Simulation summary

wurtzite BeTe (space group P63mc), +1.5% biaxial strain in the (0001) plane, other dimensions held; HSEsol; calculated E$_{g}$: 2.9 eV [measured: unstrained BeTe (F-43m): band gap = 2.8 eV]
PbGe$_{3}$ (space group R3m, No. 160); LAK; atomic volume: 29 A^3/atom
CdZn$_{3}$Se$_{2}$Te$_{2}$ (space group P-4m2, No. 115); DFT (PBE); calculated E$_{g}$: 0.7 eV
CdHgSSe (space group R3m); DFT (PBEsol) (remark: without LO-TO splitting); ω$_{max}$(Γ): 258 1/cm
GeSi$_{3}$C$_{3}$Sn (space group P3m1, No. 156), +1.5% biaxial strain in the (0001) plane; DFT (PBEsol); (0001) out-of-plane strain: -0.838 %
Sb$_{2}$Se$_{2}$Te (space group R-3m, No. 166), +3% biaxial strain in the (0001) plane, other dimensions held; PET-OMat-S+D3(BJ) (machine-learned potential); strain energy: 15.85 meV per atom; average in-plane normal stress (+ tensile, − compressive): 2.786 GPa
CdIn4As4S (space group R3m); DFT (r2SCAN); formation energy: -0.5 eV atom⁻¹
NiPt (space group Pm-3m); DFT-LDA; crystallographic density D$_{x}$: 16.86 g cm⁻³; avg. NN distance r$_{NN}$: 2.532 Å; a: 2.924 Å; shortest Pt nearest-neighbor distance: 2.532 Å
hcp magnesium, -1.6% biaxial strain in the (11-20) plane; vdW-DF-cx; minimum optical phonon frequency ω$_{min}$ at the Γ point (imaginary modes negative): 130.1 1/cm
ordered Ge$_{0.25}$Si$_{0.75}$ (space group R3m, No. 160); GFN1-xTB (tight binding) (remark: without LO-TO splitting); ω$_{max}$(Γ): 443 1/cm [measured: Ge0.25Si0.75 (diamond-type random alloy, Fd-3m): highest zone-centre phonon = 502 cm⁻¹ (film, 300 K, Raman scattering)]
MnSiN2 (space group Pna21), +4.5% shear strain between [100] and [001]; DFT (PBE); net spin moment: 0.0 Bohr magnetons per atom
CoAl$_{2}$ (space group P-3m1, No. 164), spins ferromagnetic; DFT (PBE); net spin moment: 0.2 Bohr magnetons per atom
MoSTe (space group R3m, No. 160), at 4 GPa; DFT-LDA; minimum optical phonon frequency ω$_{min}$ at the Γ point (imaginary modes negative): 168.4 1/cm
TiW (space group P2$_{1}$/m, No. 11), +0.5% biaxial strain in the (001) plane; DFT-LDA; calculated E$_{g}$: 0.0 eV
LuNbSi$_{2}$ (space group Pmc2$_{1}$, No. 26), on the lattice of ScNbSi2; DFT (PBEsol); density of electronic states g(E) within roughly 0.2 eV on either side of the Fermi level: 0.237 states/eV per atom
ordered AlP$_{0.5}$As$_{0.5}$ (space group P-4m2, No. 115); DFT (PBEsol); bulk modulus K: 79 GPa
Hf3ZrO8 (space group P-4m2); SevenNet-l3i5 (machine-learned potential); atomic volume: 11 A^3/atom
Pb$_{2}$TeO$_{5}$ (space group C2/m, No. 12); DFT (PBEsol); formation energy: -1.1 eV atom⁻¹
CSi$_{5}$ (space group P3m1, No. 156); DFT (r2SCAN); second-order elastic constant C$_{33}$: 284.5 GPa; second-order elastic constant C$_{44}$: 71.04 GPa; Poisson's ratio (Hill): 0.225; hardness (Vickers, empirical estimate): 11.07 GPa; longitudinal sound velocity v$_{l}$ (polycrystalline): 9.056 km/s; transverse sound velocity v$_{t}$ of the polycrystalline aggregate: 5.393 km/s
yttrium arsenide (space group Fm-3m, No. 225), on the lattice of YSb; DFT (r2SCAN); density of electronic states g(E) within roughly 0.2 eV on either side of the Fermi level: 0.035 states/eV per atom
Rb$_{2}$La$_{2}$Sb$_{2}$O (space group Imm2, No. 44); MACE-MPA-0 (machine-learned potential); formation energy: -1.2 eV atom⁻¹
GeZrO$_{4}$ (space group P-4m2, No. 115); DFT (PBE) (remark: without LO-TO splitting); ω$_{max}$(Γ): 678 1/cm [measured: GeZrO4 (I41/a): highest zone-centre phonon = 802 cm⁻¹ (powder, Raman spectroscopy)]
Ga$_{2}$AlN$_{3}$ (space group Cmc2$_{1}$, No. 36), -0.8% biaxial strain in the (001) plane; DFT-LDA; hole conductivity effective mass (directional harmonic mean): 0.596 m0
CsCl-type ScRu; DFT (PBE); density of electronic states g(E) within roughly 0.2 eV on either side of the Fermi level: 0.933 states/eV per atom; ⟨v$_{F}$⟩: 5.163 10⁵ m/s; direction-averaged Drude plasma frequency: 7.326 eV; orientation-averaged ρλ product: 6.432 10⁻¹⁶ Ω m²